Simulation summary

PtSiV (#216), keeping the VNiSi lattice
functional: DFT-PBEsol
Debye temperature derived from elastic moduli: 309.3 K

ordered AlAs0.5Sb0.5 (#156)
functional: DFT-PBEsol
Debye temperature derived from elastic moduli: 316.1 K

B1 AsGa
functional: GFN1-xTB (tight binding)
Debye temperature derived from elastic moduli: 235.8 K
experiment: AsGa (zincblende, F-43m): Debye temperature = 344 K (300 K)

wurtzite AlN (P63mc)
functional: DFT-PBE
Debye temperature derived from elastic moduli: 925.9 K
experiment: Debye temperature = 950 K (wurtzite, 0 K, calorimetric)

infinite-layer CaCuO2
functional: DFT-r2SCAN
Debye temperature derived from elastic moduli: 572.4 K

ordered Sc0.75In0.25N (#12)
functional: DFT-r2SCAN
Debye temperature derived from elastic moduli: 735.4 K

MgSe3Te3Zn5 (#156)
functional: DFT-PBEsol
Debye temperature derived from elastic moduli: 226.1 K

BSbO4 (I41/amd)
functional: DFT (LDA)
Debye temperature derived from elastic moduli: 697.8 K

BF4Rb (#63)
functional: DFT-PBEsol
Debye temperature derived from elastic moduli: 184.7 K

ordered In0.5Al0.5P (#187)
functional: RPBE
Debye temperature derived from elastic moduli: 279.9 K

W2CoSi (F-43m)
functional: DFT-PBE
Debye temperature derived from elastic moduli: 284.5 K

rocksalt SeSn
functional: DFT-PBEsol
remark: doubtful
Debye temperature derived from elastic moduli: 254.6 K
experiment: SeSn (orthorhombic Pnma): Debye temperature = 206 K (single crystal, calorimetric, heat capacity)

NiSiV (#216)
functional: DFT-r2SCAN
Debye temperature derived from elastic moduli: 473.3 K

AuIn2Sb3 (#44)
functional: DFT-PBEsol
Debye temperature derived from elastic moduli: 103.4 K

C2TiV (#123)
functional: DFT-PBE
Debye temperature derived from elastic moduli: 951.2 K

ordered GaP0.25Sb0.75 (#25)
functional: DFT-PBEsol
Debye temperature derived from elastic moduli: 281.5 K

Al2RhRu (#225)
functional: DFT-PBEsol
Debye temperature derived from elastic moduli: 553.9 K

cubic perovskite CsF3Mn
functional: DFT-PBEsol
Debye temperature derived from elastic moduli: 329.2 K

ordered Ga0.25In0.75As (#25)
functional: DFT-PBEsol
remark: doubtful
Debye temperature derived from elastic moduli: 246.2 K

As2Ba2Ca3O2 (#139)
functional: DFT-PBEsol
Debye temperature derived from elastic moduli: 294.7 K

ZnSiN2 (P3m1)
functional: DFT (LDA)
Debye temperature derived from elastic moduli: 690.0 K

ordered Ge0.25Si0.75 (#156)
functional: DFT-r2SCAN
Debye temperature derived from elastic moduli: 549.0 K

W3Mo3PtAg (Pmmm)
functional: DFT-r2SCAN
Debye temperature derived from elastic moduli: 362.1 K

Al3Ga2InN6 (#157)
functional: r2SCAN+D3(BJ)
Debye temperature derived from elastic moduli: 678.7 K

ordered In0.5Ga0.5P (#156)
functional: DFT-PBEsol
Debye temperature derived from elastic moduli: 345.3 K

CNNbZr (#123)
functional: DFT-r2SCAN
Debye temperature derived from elastic moduli: 709.9 K

Ge (Cmcm)
functional: DFT-PBEsol
Debye temperature derived from elastic moduli: 313.3 K
experiment: Ge (Fd-3m): Debye temperature = 374 K (pure)

Mo2P4TaW (#25)
functional: DFT-PBE
Debye temperature derived from elastic moduli: 506.0 K

2H-Ag
functional: BLYP
Debye temperature derived from elastic moduli: 187.8 K
experiment: Ag (fcc, Fm-3m): Debye temperature = 215 K

NaH2PO3Te (Cm)
functional: DFT-PBEsol
Debye temperature derived from elastic moduli: 259.5 K

Al2AsGa2Sb3 (#42)
functional: PET-OMat-S (machine-learned potential)
Debye temperature derived from elastic moduli: 279.0 K

Na2NbO6Ta (#123)
functional: MACE-MPA-0 (machine-learned potential)
Debye temperature derived from elastic moduli: 608.2 K